Computed values

C2GeSi7 in Imm2 by LDA (remark: doubtful: it includes the strain energy of another functional's geometry) -> formation energy from the elements 0.29 eV/atom
TlPF6 in R-3m by r2SCAN (remark: without LO-TO splitting) -> highest phonon wavenumber at q = 0 (without LO–TO splitting) 797 cm⁻¹
Sn2Ge2STe2Se in Pm by DD-r2SCANH -> calculated band-gap energy 0.81 eV
MoRu2Ni2 in I4mm, +3% shear strain between [001] and [110] by PBEsol (remark: without LO-TO splitting) -> highest phonon wavenumber at q = 0 (without LO–TO splitting) 259 cm⁻¹
Sr3Ca3GeO8 in C2/m, -3% biaxial strain in the (001) plane by r2SCAN -> cell volume per atom 14.7 Å^3/atom
Mg2Zn2Se3Te in C2, on the lattice of Cd2Zn2Se3Te by PBEsol (remark: without LO-TO splitting) -> highest phonon wavenumber at q = 0 (without LO–TO splitting) 274 cm⁻¹
Cu4SnGeS6 in Cm, +3% biaxial strain in the (100) plane by PBEsol -> lowest zone-center optical phonon frequency (negative if imaginary) 62.38 cm⁻¹
half-Heusler ZrRuTe by PBEsol -> direction-averaged hole mass m_h (harmonic mean) 0.726 m_0, Hill shear modulus 67.20 GPa, Young's modulus (Voigt–Reuss–Hill average) 176.4 GPa, elastic tensor component C11 251.3 GPa, elastic tensor component C12 109.3 GPa
Sr2BiSbO6 in R-3 by HSE06 -> formation energy from the elements -2.03 eV/atom
Si2CSn in Fmm2, +1.2% biaxial strain in the (001) plane by optB88-vdW -> cell volume per atom 19.8 Å^3/atom
CuMgZnAlS4 in I-4 by PBEsol -> total (electronic + ionic) dielectric constant 8.3
ScGa2AlO6 in R-3 by HSE06 -> calculated band-gap energy 5.66 eV
AlGaN2 in Cmmm by vdW-DF3-opt2 -> cell volume per atom 11.6 Å^3/atom
CdZnGeSe4 in I-4, +2.4% uniaxial strain along [100], other dimensions held by optB88-vdW -> calculated band-gap energy 0.78 eV
Hf2PdAl3 in R-3m by r2SCAN -> cell volume per atom 16.9 Å^3/atom
CrB-type MoB by r2SCAN -> a 3.147 Å, b 8.493 Å, unit cell dimension c 3.083 Å, density 8.606 g/cm³, avg. NN distance r_NN 2.081 Å; vs expt.: a = 3.142, b = 8.496, c = 3.072 Å (on the paper's own axes), density 8.4 g/cm³ (β)
ZnCd5S4Te2 in P1 by PBEsol -> formation energy from the elements -0.55 eV/atom
SrAu3Ga2 in P6/mmm by r2SCAN -> cell volume per atom 20.6 Å^3/atom
SrCaAl2Si2O8F2 in C2, -2.25% biaxial strain in the (010) plane by HSE06 -> calculated direct gap E_g,dir 7.375 eV
CaZn2GaAl in F222 by r2SCAN -> cell volume per atom 18.8 Å^3/atom
Co3Ag2Sn in C2/m by PET-OMat-S (machine-learned potential) -> cell volume per atom 15.2 Å^3/atom
BaHfBi2 in R-3m, +2% biaxial strain in the (0001) plane by HSE06 -> calculated band-gap energy 0.00 eV
Nb2CrRu in Fm-3m by N12-SX -> DOS within ~0.2 eV of E_F 0.244 states/eV per atom
GeBiSe3 in R-3 by PET-OMat-S+D3(BJ) (machine-learned potential) -> formation energy from the elements -0.32 eV/atom
Ca2SiAl in Cmcm by r2SCAN+D3(BJ)-ATM -> cell volume per atom 22.9 Å^3/atom
Zr4SnC2Se in P-6m2 by HSE06 -> cell volume per atom 17.1 Å^3/atom
Cs4TeSe in P4/mmm by PBEsol+D3(BJ)-ATM -> m_e* 0.32 m_0
ScHfTi2Sb2 in I4mm by PBEsol -> DOS within ~0.4 eV of E_F 0.813 states/eV per atom
ScIrFeGa in F-43m by BEEF-vdW -> DOS within ~0.2 eV of E_F 1.190 states/eV per atom, mean Fermi velocity ⟨v_F⟩ 1.669 10⁵ m/s, degree of spin polarisation around E_F -83.59 %, Hill shear modulus 63.17 GPa, Young's modulus (Voigt–Reuss–Hill average) 167.1 GPa, elastic tensor component C11 215.0 GPa
LuYTa2O8 in P2 by PBEsol -> direction-averaged hole mass m_h (harmonic mean) 1.872 m_0, Hill shear modulus 72.78 GPa, Young's modulus (Voigt–Reuss–Hill average) 188.6 GPa, Poisson's ratio from the Hill-averaged bulk and shear moduli 0.295, polycrystalline longitudinal elastic wave velocity v_l 5.350 km s⁻¹
Ti4MoWAl6 in C2/m by HSE06 -> cell volume per atom 15.6 Å^3/atom
RbLiZnO2 in I-4m2 by PBEsol -> formation energy from the elements -1.56 eV/atom